DFT results

lutetium(III) oxide (Lu₂O₃) in P3̄m1, (0001) surface, slab thickness = 11.3 Å; PBE+D3; electron affinity: 2.59 eV [experiment: Lu2O3 (Ia-3): electron affinity = 2 eV]
α-tin(II) selenide in Pnma, nanosheet, 4 ML; HSE06@PBE; electron affinity: 3.52 eV [experiment: SnSe (orthorhombic (GeS-type, Pnma)): electron affinity = 4.03 eV ((100) face, photoemission plus optical absorption)]
2H ε-gallium(II) selenide, nanosheet, 4 ML; PBE+D3(BJ); electron affinity: 4.06 eV [experiment: GaSe (phase not stated): electron affinity = 3.35 eV]
InAlPSb (112̄0) surface in R3m, slab thickness = 4.2 Å; RPBE; electron affinity: 3.33 eV
ordered GaSe₀.₅S₀.₅ in R3m, nanosheet, 2 ML; RPBE+D3(BJ) (remark: doubtful); electron affinity: 4.08 eV
tetradymite-type Bi₂Te₂Se in R3̄m, nanosheet, 3 ML; PBE+D3(BJ); electron affinity: 4.65 eV
wurtzite aluminium arsenide (112̄0) surface, slab thickness = 16.0 Å; r²SCAN; electron affinity: 3.75 eV [experiment: AlAs (F-43m): electron affinity = 3.5 eV (300 K)]
Ge4S2SeTe in Pm, sheet, 1 layer; GGA-PBE (remark: doubtful); electron affinity: 3.63 eV
TiSiC₂ (112̄0) surface in P3m1, slab thickness = 9.7 Å; r²SCAN; electron affinity: 3.19 eV
In2SeS in P63mc, sheet, 1 layer; optB88-vdW (remark: doubtful); electron affinity: 4.88 eV
ordered CdSe₀.₂₅Te₀.₇₅ (010) surface in Cm, slab thickness = 4.6 Å; GGA-PBEsol; electron affinity: 3.29 eV
diamond cubic elemental silicon (110) surface, H-terminated 3.8 Å slab; GGA-PBEsol; electron affinity: 3.03 eV
BaSrBi in Imm2, (100) surface, 5.1 Å film; PBE+D3; electron affinity: 0.35 eV
Li₄OI₂ in I4/mmm, nanosheet, 3 ML; PBE+D3(BJ); electron affinity: 1.66 eV
aluminium nitride (AlN), slab cut parallel to the (112̄0) plane, thickness: approx. 8 Å; GGA-PBE; electron affinity: 2.95 eV
LaY₂LuO₆ (lanthanum yttrium lutetium oxide) in P3m1, (112̄0) surface, slab thickness = 5.5 Å; r²SCAN; electron affinity: 1.12 eV
CdHfAs₂O₈ (100) surface in I4̄m2, slab thickness = 3.4 Å; GGA-PBE; electron affinity: 4.90 eV
boron nitride (BN) in P6̄m2, nanosheet, 1 monolayer; AM05; electron affinity: 1.43 eV [experiment: BN (cubic, F-43m): electron affinity = -0.3 eV]
3R-molybdenum(IV) selenide, nanosheet, 2 ML; HSE06@PBE (remark: doubtful); electron affinity: 3.61 eV
In₂GaAlSe₆ (indium gallium aluminum selenide) in Cm, nanosheet, 2 ML; LDA (remark: doubtful); electron affinity: 4.60 eV
Ruddlesden-Popper barium orthoplumbate (001) surface, slab thickness = 20.1 Å; r²SCAN; electron affinity: 2.70 eV
W2MoS6 in Cm, sheet, 1 layer; vdW-DF-cx; electron affinity: 4.11 eV
titania (TiO₂) in Pnma, (001) surface, slab thickness = 4.5 Å; optB88-vdW; electron affinity: 4.20 eV [experiment: TiO2 (phase not stated): electron affinity = 4.1 eV (from conduction band minimum versus vacuum)]
PbO, Al substituting for Pb in a sheet, 25% Al; PBE+D3(BJ) (remark: doubtful); electron affinity: 2.08 eV
ordered AlP₀.₆As₀.₄ (112̄0) surface in R3m, slab thickness = 7.9 Å; GGA-PBE; electron affinity: 4.29 eV
In4P3As in Cm, (010) surface, 4.2 Å film; r²SCAN; electron affinity: 3.49 eV
HgZnS2 in R3m, (11-20) surface, 5.9 Å film; GGA-PBEsol; electron affinity: 4.29 eV
ordered Zr₀.₅Ti₀.₅O₂ (010) surface in P2₁/m, slab thickness = 3.8 Å; GGA-PBEsol; electron affinity: 3.53 eV
rubidium hexafluorostannate(IV) (Rb₂SnF₆) in P3̄m1, (101̄0) surface, slab thickness = 16.1 Å; LDA; electron affinity: 2.61 eV
InTeI in P2₁/c, nanosheet, 1 monolayer; r2SCAN+rVV10; electron affinity: 4.43 eV
ordered CdSe₀.₄Te₀.₆ (010) surface in Cm, slab thickness = 9.1 Å; GGA-PBE; electron affinity: 4.13 eV
alpha-quartz SiO2 in P3221, (0001) surface, 5.5 Å film; r²SCAN; electron affinity: 4.38 eV [experiment: SiO2 (amorphous): electron affinity = 0.9 eV (300 K, approximate)]